Simulation summary

crystal; space group; case; theory; remark; result; experiment
Al6Co5Ir (010); Cmmm; 18.2 Å thick layer; HSE06; doubtful: it includes the strain energy of another functional's geometry; γ_surf 2.48 J/m2; -
Au2Ga2Sb (0001); P6_3/mmc; 19.2 Å thick layer; r2SCAN+SOC; doubtful; density of states within about 0.2 eV of the Fermi energy 0.265 states/eV per atom; -
HfGe3O8; P2/m; Ag substituting for Ge (site 2 of 2), 1 in 12; r2SCAN+D3(BJ); -; "total magnetization of the cell 1 μB; maximum local spin moment 0.360 μB"; -
CoIr3; R-3m; -; PBEsol; -; "unit-cell parameter a 2.675 angstrom; unit-cell edge length c 25.70 angstrom; density 19.87 g cm⁻³; average nearest-neighbour interatomic distance 2.592 angstrom; shortest nearest-neighbor distance 2.564 angstrom"; -
Cs2F4V (001); I4/mmm; 21.9 Å thick layer; HSE06; not the ground state; "average nearest-neighbour interatomic distance 2.371 angstrom; z_max − z_min of the slab's atomic positions 19.26 angstrom; shortest nearest-neighbor distance 2.069 angstrom"; -
Li4NpO5; I4/m; neutral O vacancy (next to 4 Li and 2 Np), 30-atom host supercell; HISS; doubtful; calculated largest gap near E_F 2.346 eV; -
K4O5Rh; I4; neutral O vacancy (site 1 of 2), 30-atom host supercell; PBEsol; -; "total magnetization of the cell 8.901 μB; maximum local spin moment 1.357 μB"; -
InS; C2/m; -; MACE-MPA-0+D3(BJ) (machine-learned potential); -; volume 27.1 Å³/atom; InS (Pnnm): volume 23.29 Å³/atom (diffraction)